Simulation summary

[r²SCAN+U] cobaltous fluoride [Pbcn]: antiferromagnetic transition temperature = 44 K, magnetic transition temperature (MFA) = 58 K, Weiss temperature = -52 K, energy span of the magnon dispersion = 11 meV, spin-wave velocity vsw (maximum) = 3.0 km/s [observed: CoF2 (P42/mnm): Néel temperature 37.7 K (specific heat anomaly), Curie-Weiss temperature -53 K]
[DFT (r2SCAN)] NiYSb [P6_3mc]: free-carrier plasma frequency = 1.28 eV, rms band velocity at the Fermi level = 3.52 ×10⁵ m/s, ρλ = 131 ×10⁻¹⁶ Ω m², ωp,min = 1.02 eV, maximum plasma energy ħω_p = 1.40 eV, resistivity–mean free path product along the best axis = 128 ×10⁻¹⁶ Ω m²
[DFT (r2SCAN)] Ga5ZnCa6 [Cmmm]: colour parameter L* = 83, CIE 1976 a* coordinate = 4, color parameter b* = 8, C* value in CIELAB color space = 9
[DFT (r2SCAN)] SrHfP2 [R3m]: imaginary part of the interband dielectric function at 0.5 eV = 0.14, imaginary part of the interband dielectric function at 0.75 eV = 3.2, imaginary part of the interband dielectric function at 1 eV = 6.9, imaginary part of the interband dielectric function at 1.25 eV = 14, imaginary part of the interband dielectric function at 1.5 eV = 19, imaginary part of the interband dielectric function at 2 eV = 14
[r²SCAN shifted to the HSE06 gap] Mn2Ac2S5 [C2/m]: computed absorption threshold measured from the band-gap energy = 0.45 eV, energy at which direct absorption first reaches 10 per micrometre = 3.30 eV, optical absorption coefficient for vertical transitions at a wavelength of 589 nm = 0.00 per μm, ideal solar cell efficiency for a 0.5 μm thick absorber with direct absorption only = 11.7 %
[DFT (r2SCAN)] Sn2Pt4La [I4/mcm]: Sn 5s orbital occupancy per atom = 1.4, centroid of the occupied Sn 5s PDOS (EF = 0) = -8.28 eV, Sn 5p orbital occupancy per atom = 2.7, centroid of the occupied Sn 5p PDOS (EF = 0) = -4.04 eV
[r²SCAN+rVV10] C21H16O2S [P1]: electron effective mass in a direction tilted 27 degrees from the a axis = 7.1 m_e, electron m* at 19° relative to [1−11] = 21 m_e, electron m* at 12° relative to [011] = 41 m_e
[r²SCAN+rVV10] scandium monotelluride [P-6m2]: density of electronic states at εF = 0.32 per eV per atom
[DFT (r2SCAN)] Cu2MgO4 [P3m1]: enthalpy of formation = -1.24 eV per atom
[DFT (r2SCAN)] Rh3TiHf2 [P-3m1]: Hf 5d orbital occupancy per atom = 2.9, centroid of the occupied Hf 5d PDOS (EF = 0) = -3.41 eV, Ti 3d orbital occupancy per atom = 2.7, centroid of the occupied Ti 3d PDOS (EF = 0) = -2.48 eV, Rh 4d orbital occupancy per atom = 8.3, centroid of the occupied Rh 4d PDOS (EF = 0) = -3.48 eV
[DFT (r2SCAN)] chromium(III) nitride [Cmcm]: incompressibility = 265 GPa [observed: CrN (Pnma): bulk modulus 243 GPa (zero-pressure modulus from compression)]
[r²SCAN+rVV10] C18H14F4N2O2 [P-1]: enthalpy of formation = -0.31 eV per atom
[r²SCAN shifted to the HSE06 gap] calcium zinc oxysulfide [Pca2_1]: energy at which direct absorption first reaches 1 per micrometre = 3.79 eV, computed absorption threshold measured from the band-gap energy = 0.10 eV, energy at which direct absorption first reaches 10 per micrometre = 4.59 eV, optical absorption coefficient for vertical transitions at a wavelength of 589 nm = 0.00 per μm, ideal solar cell efficiency for a 0.5 μm thick absorber with direct absorption only = 0.4 %
[DFT (r2SCAN)] Ag2Ca3Ge2 [Pbcm]: enthalpy of formation = -0.53 eV per atom
[DFT (r2SCAN)] Ga5Ag2Mg5 [C2/m]: free-carrier plasma frequency = 6.15 eV, rms band velocity at the Fermi level = 9.57 ×10⁵ m/s, ρλ = 13.2 ×10⁻¹⁶ Ω m², ωp,min = 5.59 eV, maximum plasma energy ħω_p = 6.69 eV, resistivity–mean free path product along the best axis = 11.4 ×10⁻¹⁶ Ω m²
[r²SCAN+rVV10 shifted to the HSE06 gap] HfSeS [P3m1]: computed absorption threshold measured from the band-gap energy = 1.02 eV, energy at which direct absorption first reaches 10 per micrometre = 2.55 eV, optical absorption coefficient for vertical transitions at a wavelength of 589 nm = 0.00 per μm, ideal solar cell efficiency for a 0.5 μm thick absorber with direct absorption only = 6.8 %